Calculated properties

DFT-PBEsol predicts that FeB (space group Pnma) has a volume of 7.7 Å³ per atom. In experiments on it, the volume is 8.23 Å³/atom (300 K, diffraction).
DFT-PBE gives AsBa₄Bi₂PZn₂ (space group Cm) (ε_biax = -1.5% in the (001) plane) a volume of 33.6 Å³ per atom.